Ba4Se3Cl2 (R-3m, no. 166) was studied in G0W0 from r2SCAN, where its calculated minimum direct gap minus fundamental gap from G0W0, excluding exciton binding equals 0.23 eV.
PbNa3Cl6 (P21/c, no. 14) was studied in r2SCAN+rVV10 (remark: the magnetic order is undecided), where its net magnetic moment μ equals 0.10 μB/atom.
GaPt2Sc (Pnma, no. 62) was studied in DFT (r2SCAN), where its crystallographic density Dx equals 12.48 g cm⁻³, its energy relative to the most stable decomposition products equals 67 meV atom⁻¹, its cohesive energy equals 5.60 eV atom⁻¹ and its electronic DOS g(EF) equals 0.50 per eV per atom.
Within DFT (r2SCAN), Sn2Ni2NbSc (R3m, no. 160) is found to have a calculated VBM–CBM gap of 0.54 eV.
chromium antimonide (CrSb) (P4/nmm, no. 129) was studied in DFT (r2SCAN), where its net magnetic moment μ equals 0.00 μB/atom.
When MnCoGe (Pnma) is measured, the saturation moment per atom is 1.387 μB (polycrystal, 5 K, SQUID magnetometry). When MnCoGe (hexagonal Ni2In-type, P63/mmc) is measured, the ordered moment is 2.4 μB (for Mn, NMR). Within DFT (r2SCAN), MnCoGe (Ima2) is found to have a maximum local magnetic moment of 3.49 μB, a net magnetization of 1.31 T, a magnitude of the spin polarization at the Fermi level of 4 % and an energy of the lowest non-ferromagnetic order relative to the ferromagnetic state of 111 meV per magnetic atom.
Within DFT (r2SCAN), KB2PO6 (P1) is found to have a net magnetic moment μ of 0.00 μB/atom.
Sn2AlAgEu2 (P3m1, no. 156) was studied in r2SCAN+rVV10, where its average volume per atom equals 25.4 A^3/atom.
LuSeCl (P21/m, no. 11) was studied in DFT (r2SCAN), where its net magnetic moment μ equals 0.00 μB/atom.
Within DFT (r2SCAN), CrMnLi2O4 (C2/c, no. 15) is found to have a largest altermagnetic splitting between spin-up and spin-down bands of 0.32 eV, a mean altermagnetic band splitting of 0.063 eV and an altermagnetic (AM) stabilisation energy ΔE = min(E_non-AM) − min(EAM) of 9.5 meV per magnetic atom.
In the lab, BaC2 (I4/mmm) shows a formation enthalpy of -18 kcal/mol (298 K). Within hybrid DFT (HSE06), barium carbide (BaC2) (R-3m, no. 166) (spin-unpolarized) is found to have a formation energy per atom of 0.04 eV atom⁻¹.
Within DFT (r2SCAN), W2IrB6 (Cmcm) is found to have a crystallographic density Dx of 12.32 g cm⁻³, an energy relative to the most stable decomposition products of -13 meV atom⁻¹, a cohesive energy of 7.03 eV atom⁻¹ and an electronic DOS g(EF) of 0.17 per eV per atom.